DFT results

DFT (LDA) run on Hf3Ti5N8 (P2/m), +3% biaxial strain in the (001) plane finished: calculated bandgap energy = 0.0 eV
MACE-MPA-0 (machine-learned potential) run on LuNi5 (P6/mmm), uniaxial strain ε = +1% along [1-100] finished: average volume per atom = 13 A^3/atom; vs expt.: unstrained LuNi5 (P6/mmm): volume = 13.39 Å³/atom (diffraction)
DFT-PBEsol run on fluorite hafnium oxide finished: conduction-band effective mass = 0.81 m0
DFT-PBE run on CsLiTe2 (P63/mmc), at 1.5 GPa finished: average volume per atom = 38 A^3/atom
DFT-HSE06 run on ScGa2AlO6 (Cm), external pressure of 10 GPa finished: calculated E_g^dir = 5.086 eV
DFT-PBE run on Ta2PtCu (P4/mmm) (remark: without LO-TO splitting) finished: highest optical phonon frequency at Γ = 178 cm-1
DFT-PBE run on RbCaScN2 (P-4m2) finished: conduction-band effective mass = 0.41 m0
EAM (force field) run on CoNiAl2 (P4/mmm), ε_biax = -3.6% in the (110) plane finished: average volume per atom = 14 A^3/atom